1. CuAsSe (P-3m1): DFT (r2SCAN) length of lattice vector a 3.918 Å, unit-cell edge length c 9.691 Å, D_calc 5.604 g/cc, average distance from each atom to its closest neighbor 2.352 Å [experiment: CuAsSe (Pbcn): density 5.5 g/cm³ (single crystal, measured density)]
2. ordered Mg0.5Cd0.5Te (P-4m2), +3% biaxial strain in the (001) plane: DFT (r2SCAN) length of lattice vector a 4.750 Å, unit-cell edge length c 6.207 Å, D_calc 4.648 g/cc, average distance from each atom to its closest neighbor 2.825 Å, smallest first-neighbour distance of cadmium 2.861 Å, maximum distance from Cd to its first-shell neighbors 2.861 Å
3. MgZr3Pt2PdAl2 (Amm2): DFT (r2SCAN) (remark: doubtful: the k-mesh, or the interpolation on it, may be too coarse) length of lattice vector a 3.541 Å, b-axis length 12.62 Å, unit-cell edge length c 7.283 Å
4. ordered Sn0.75Si0.25O2 (R-3): DFT (r2SCAN) length of lattice vector a 6.885 Å, unit-cell edge length c 8.792 Å, D_calc 7.069 g/cc, average distance from each atom to its closest neighbor 1.900 Å
5. TiOs intermetallic (R-3m): DFT (PBEsol) length of lattice vector a 4.328 Å, unit-cell edge length c 5.304 Å, D_calc 13.79 g/cc, average distance from each atom to its closest neighbor 2.650 Å, average distance from Ti to its 8 nearest neighbors 2.651 Å
6. SnZrCl6 (R-3): hybrid DFT (HSE06) length of lattice vector a 6.666 Å, unit-cell edge length c 18.23 Å, D_calc 3.001 g/cc, average distance from each atom to its closest neighbor 2.521 Å, smallest first-neighbour distance of zirconium 2.472 Å, maximum distance from Zr to its first-shell neighbors 2.472 Å
7. GaAlNP (P3m1), -2.25% uniaxial strain along [11-20]: DFT (r2SCAN) length of lattice vector a 3.499 Å, unit-cell edge length c 11.50 Å, D_calc 3.917 g/cc, average distance from each atom to its closest neighbor 2.038 Å, smallest first-neighbour distance of gallium 2.070 Å, maximum distance from Ga to its first-shell neighbors 2.352 Å
8. vacancy-ordered double perovskite Cs2TeI6: DFT (r2SCAN) length of lattice vector a 11.90 Å, D_calc 4.555 g/cc, average distance from each atom to its closest neighbor 3.235 Å [experiment: a = 11.72 Å (cubic), density 4.7 g/cm³ (cubic)]
9. AgZn2AlSe4 (I-42m): DFT (r2SCAN) length of lattice vector a 5.812 Å, unit-cell edge length c 11.21 Å, D_calc 5.101 g/cc, average distance from each atom to its closest neighbor 2.443 Å, average distance from Se to its 4 nearest neighbors 2.490 Å
10. cadmium hafnium nitride CdHfN2 (R-3m), -1.6% biaxial strain in the (0001) plane: DFT (r2SCAN) length of lattice vector a 3.233 Å, unit-cell edge length c 16.44 Å, D_calc 10.68 g/cc, average distance from each atom to its closest neighbor 2.260 Å, smallest first-neighbour distance of cadmium 2.446 Å, maximum distance from Cd to its first-shell neighbors 2.446 Å
11. ordered Ge0.5Si2.5C (Amm2), at 4.5 GPa: DFT (r2SCAN) length of lattice vector a 3.400 Å, b-axis length 6.902 Å, unit-cell edge length c 9.974 Å, D_calc 3.364 g/cc, average distance from each atom to its closest neighbor 2.051 Å, smallest first-neighbour distance of silicon 1.967 Å
12. BaAg2SiS4 (I222): DFT (r2SCAN) length of lattice vector a 6.691 Å, b-axis length 6.918 Å, unit-cell edge length c 8.013 Å, D_calc 4.561 g/cc, average distance from each atom to its closest neighbor 2.370 Å
13. lanthanum palladium telluride LaPdTe (P-6m2): DFT (r2SCAN) length of lattice vector a 4.572 Å, unit-cell edge length c 4.237 Å, D_calc 8.072 g/cc, average distance from each atom to its closest neighbor 2.888 Å
14. IrRhPt10 intermetallic (I4/mmm), at 1.5 GPa: DFT (r2SCAN) length of lattice vector a 3.910 Å, unit-cell edge length c 23.53 Å, D_calc 20.74 g/cc, average distance from each atom to its closest neighbor 2.740 Å, smallest first-neighbour distance of rhodium 2.716 Å, maximum distance from Rh to its first-shell neighbors 2.765 Å
15. Al4CO4 (Cmc21), +0.75% uniaxial strain along [001]: hybrid DFT (HSE06) length of lattice vector a 5.724 Å, b-axis length 8.529 Å, unit-cell edge length c 9.165 Å, D_calc 2.731 g/cc, average distance from each atom to its closest neighbor 1.800 Å, smallest first-neighbour distance of carbon 1.902 Å [experiment: Al4CO4 (Cmc21): a = 5.76, b = 8.537, c = 9.121 Å (diffraction, on the paper's own axes)]
16. copper aluminum sulfide CuAlS2 (P63/mmc), +2.4% uniaxial strain along [11-20]: DFT (r2SCAN) length of lattice vector a 3.542 Å, unit-cell edge length c 13.62 Å, D_calc 3.419 g/cc, average distance from each atom to its closest neighbor 2.198 Å, smallest first-neighbour distance of sulfur 2.131 Å, maximum distance from S to its first-shell neighbors 2.131 Å [experiment: unstrained CuAlS2 (chalcopyrite, I-42d): density 3.47 g/cm³]
17. MgLa2SiO6 (I4/m), +2.4% biaxial strain in the (001) plane: DFT (r2SCAN) length of lattice vector a 5.504 Å, unit-cell edge length c 7.531 Å, D_calc 6.205 g/cc, average distance from each atom to its closest neighbor 1.970 Å, smallest first-neighbour distance of silicon 1.765 Å, maximum distance from Si to its first-shell neighbors 1.831 Å
18. cesium calcium phosphide CsCaP (P4/nmm), at 2 GPa: DFT (r2SCAN) length of lattice vector a 4.972 Å, unit-cell edge length c 7.888 Å, D_calc 3.474 g/cc, average distance from each atom to its closest neighbor 3.075 Å, smallest first-neighbour distance of phosphorus 2.856 Å, maximum distance from P to its first-shell neighbors 2.856 Å
19. F (I4/m): r2SCAN+D3(BJ) (remark: doubtful) length of lattice vector a 9.087 Å, unit-cell edge length c 3.062 Å, D_calc 1.997 g/cc, average distance from each atom to its closest neighbor 1.400 Å, smallest first-neighbour distance of fluorine 1.400 Å, maximum distance from F to its first-shell neighbors 1.400 Å [experiment: F2 (solid): density 1.9 g/cm³]
20. Mg2Sc2Co intermetallic (I4/mmm): DFT (r2SCAN) length of lattice vector a 3.198 Å, unit-cell edge length c 19.83 Å, D_calc 3.234 g/cc, average distance from each atom to its closest neighbor 2.884 Å, average distance from Co to its 8 nearest neighbors 2.720 Å
21. ordered Mg0.375Cd0.375Zn0.25O (P4mm): DFT (r2SCAN) length of lattice vector a 3.158 Å, unit-cell edge length c 17.69 Å, D_calc 6.296 g/cc, average distance from each atom to its closest neighbor 2.102 Å
22. Nb4B2SnTe (P-6m2), +1.2% uniaxial strain along [11-20]: DFT (r2SCAN) length of lattice vector a 3.424 Å, unit-cell edge length c 13.11 Å, D_calc 7.922 g/cc, average distance from each atom to its closest neighbor 2.438 Å, smallest first-neighbour distance of boron 2.277 Å, maximum distance from B to its first-shell neighbors 2.300 Å
23. CaCl2 (P42/mnm): DFT (r2SCAN) length of lattice vector a 6.409 Å, unit-cell edge length c 4.171 Å, D_calc 2.151 g/cc, average distance from each atom to its closest neighbor 2.745 Å [experiment: CaCl2 (hydrophilite, Pnnm): density 2.15 g/cm³]
24. ordered Rb0.5K0.5S0.5Se0.5 (P3m1): hybrid DFT (HSE06) length of lattice vector a 5.210 Å, unit-cell edge length c 6.034 Å, D_calc 2.759 g/cc, average distance from each atom to its closest neighbor 2.813 Å, average S nearest-neighbor distance 2.276 Å
25. ordered Cs0.5K1.5S (P-4m2): hybrid DFT (HSE06) length of lattice vector a 5.403 Å, unit-cell edge length c 7.644 Å, D_calc 2.339 g/cc, average distance from each atom to its closest neighbor 3.288 Å
26. CuGeAsTe (R3m): DFT (r2SCAN) length of lattice vector a 4.112 Å, unit-cell edge length c 20.11 Å, D_calc 5.728 g/cc, average distance from each atom to its closest neighbor 2.438 Å
27. cubic spinel CdIn2O4: DFT (r2SCAN) length of lattice vector a 9.201 Å, D_calc 6.925 g/cc, average distance from each atom to its closest neighbor 2.188 Å, average distance from Cd to its 4 nearest neighbors 2.201 Å [experiment: a = 9.167 Å (spinel), density 6.92 g/cm³ (spinel, powder)]
28. gold gallium telluride AuGaTe2 (P1): DFT (PBEsol) length of lattice vector a 4.345 Å, b-axis length 7.289 Å, unit-cell edge length c 8.121 Å, D_calc 7.774 g/cc, average distance from each atom to its closest neighbor 2.589 Å, average distance from Au to its 4 nearest neighbors 2.675 Å
29. ordered Sn2.5Ge0.5Si2C (Cm): DFT (r2SCAN) length of lattice vector a 6.871 Å, b-axis length 11.76 Å, unit-cell edge length c 6.870 Å, D_calc 5.097 g/cc, average distance from each atom to its closest neighbor 2.178 Å, ∠(a, c) of the conventional cell 109.6 °
30. MgZn5O6 (P3m1): DFT (r2SCAN) length of lattice vector a 3.243 Å, unit-cell edge length c 15.56 Å, D_calc 5.240 g/cc, average distance from each atom to its closest neighbor 1.970 Å
31. aluminum tin selenide Al2SnSe (I-42d), +3% biaxial strain in the (110) plane: DFT (r2SCAN) length of lattice vector a 6.013 Å, unit-cell edge length c 12.45 Å, D_calc 3.716 g/cc, average distance from each atom to its closest neighbor 2.598 Å, smallest first-neighbour distance of selenium 2.583 Å, maximum distance from Se to its first-shell neighbors 2.640 Å
32. half-Heusler NbIrGe (F-43m), +1.5% uniaxial strain along [111]: DFT (r2SCAN) length of lattice vector a 6.001 Å, D_calc 11.00 g/cc, average distance from each atom to its closest neighbor 2.592 Å, smallest first-neighbour distance of germanium 2.592 Å, maximum distance from Ge to its first-shell neighbors 2.618 Å, average lateral strain -0.425 %